First-principles data

ordered Sn0.5Ge0.5O, sheet by DFT-PBEsol (remark: doubtful: the cell and its end members may not have kept one structure) => energy of mixing from SnO and GeO as such sheets -7.259 meV/atom
beta-Sn (I41/amd), (110) surface, 4.2 Å film by DFT-PBE => work function 4.37 eV [lab value: Sn (I41/amd): work function = 4.39 eV (mean of literature values)]
perovskite AlTi3C, neutral O_{i}, 40-atom simulation cell, with respect to the elemental phases by DFT (r2SCAN) => defect formation energy -4.38 eV
tetragonal ordered Hf0.5Zr0.5N (P4/mmm, #123), O_{N} (next to 2 Hf and 4 Zr), doped at 1 in 16, biaxially strained by +1% in the (001) plane by DFT-PBEsol => density of states within about 0.4 eV of the Fermi level 0.307 states/eV per atom
tetragonal gallium phosphate (I-4, #82), As_{P}, 1 in every 5 substituted by DFT-PBEsol => calculated widest gap near the Fermi level 4.151 eV, calculated gap between filled and empty levels 4.151 eV [lab value: undoped GaPO4 (P3121): band gap = 7.1 eV]
rhombohedral Hg2AsI (R3m, #160), Se_{As}, with 25% selenium by DFT (r2SCAN) => density of states within about 0.4 eV of the Fermi level 0.191 states/eV per atom
monoclinic Nb2Ta2CN3 (C2/m, #12) by MACE-MPA-0 (machine-learned potential) => shear modulus (Hill average) 162.3 GPa, Young's modulus (Hill average) 417.1 GPa, Poisson's ratio (Hill average) 0.285, longitudinal speed of sound in a polycrystal 6.866 km/s, transverse speed of sound in a polycrystal 3.766 km/s, elastic Debye temperature 563.6 K
monoclinic Cd2P3Cl (C2/c, #15), (001) surface, 15.1 Å thick layer by DFT-PBE => calculated band gap 0.00 eV [lab value: bulk Cd2P3Cl (C2/c): band gap = 1.87 eV (powder)]
rhombohedral ordered In0.5Al0.5N (R3m, #160), (11-20) surface, 5.0 Å thick layer by PET-OMAD-S (machine-learned potential) => surface energy 1.66 J/m²
CaH4CdO4 (P2/m), sheet, 1 layer by SevenNet-0+D3(BJ) (machine-learned potential) => energy of formation -1.50 eV per atom
Sn2GeTe4Se2, sheet by MACE-MPA-0 (machine-learned potential) => energy of mixing from Sn2GeSe6 and Sn2GeTe6 as such sheets -2.725 meV/atom
tetragonal Al3Rh (P4/mmm, #123), (110) surface, 6.0 Å thick layer by WC => density of states within about 0.2 eV of the Fermi level 0.643 states/eV per atom
TaNbAsP (Pc) by PET-MAD-S 1.6 (machine-learned potential) => bulk modulus 165 GPa
CdZn2O3 (Imm2) by HSE06@PBE => calculated smallest direct gap 1.729 eV
ScAlN2 (P3m1), neutral Sc interstitial, 36-atom cell, from the pure elements by PET-OMat-S (machine-learned potential) => defect formation energy 4.55 eV
Co2Ni2Cu (R-3m), (10-11) surface, 8.5 Å film by DFT-PBEsol => net moment 0.94 μB per atom